DFT results

DFT-PBEsol gives MgTi2WN4 [P63/mmc] a volume of 9.6 Å³/atom.
In the lab, Cu2HgSnSe4 (I-42m) shows a volume of 24.25 Å³/atom (diffraction). r2SCAN+rVV10 predicts that Cu2HgSnSe4 [P-42m] has a volume of 24.3 Å³/atom.
DFT (r2SCAN) gives MgTi₃N₄ [I4/mmm, tetragonal] a volume of 9.5 Å³/atom.
DFT (r2SCAN) predicts that ruthenium monosilicide (RuSi) [P6̄m2, hexagonal] has a volume of 14.1 Å³/atom.